Calculated properties

BCl3 in P63/m, under 4 GPa by PBEsol+D3 (remark: without LO-TO splitting) -> top optical phonon 945 cm⁻¹
Sn2InMgBa in I-4m2 by r2SCAN (remark: without LO-TO splitting) -> top optical phonon 198 cm⁻¹
Ti5Te in Cmmm, under 8 GPa by MACE-MPA-0 (machine-learned potential) (remark: without LO-TO splitting) -> top optical phonon 263 cm⁻¹
AgAu2Cu2 in C2/c, -0.75% (001) biaxial strain by PBEsol (remark: without LO-TO splitting) -> top optical phonon 212 cm⁻¹
BiSBr in P21/m, -0.8% (100) biaxial strain by HSE06+D3 (remark: without LO-TO splitting) -> top optical phonon 275 cm⁻¹ [measured: unstrained BiSBr (Pnma): highest zone-centre phonon 286.7 cm⁻¹ (Raman spectroscopy)]
V3HfN4 in Pmm2 by MACE-MPA-0 (machine-learned potential) (remark: without LO-TO splitting) -> top optical phonon 599 cm⁻¹
BaAlF6 in Fm-3m by r2SCAN (remark: without LO-TO splitting) -> top optical phonon 585 cm⁻¹
Cr2SrSb2 in P-3m1 by r2SCAN (remark: without LO-TO splitting) -> top optical phonon 199 cm⁻¹
C40 VSi2, +2% (11-20) biaxial strain by HISS (remark: without LO-TO splitting) -> top optical phonon 443 cm⁻¹
AlHg2CuS4 in I-4 by PET-MAD-S 1.6 (machine-learned potential) (remark: without LO-TO splitting) -> top optical phonon 423 cm⁻¹
NiTaSi in F-43m, -1% (001) biaxial strain by PBEsol (remark: without LO-TO splitting) -> top optical phonon 321 cm⁻¹
Al3CuAu2Y3 in P-62m by PBEsol (remark: without LO-TO splitting) -> top optical phonon 260 cm⁻¹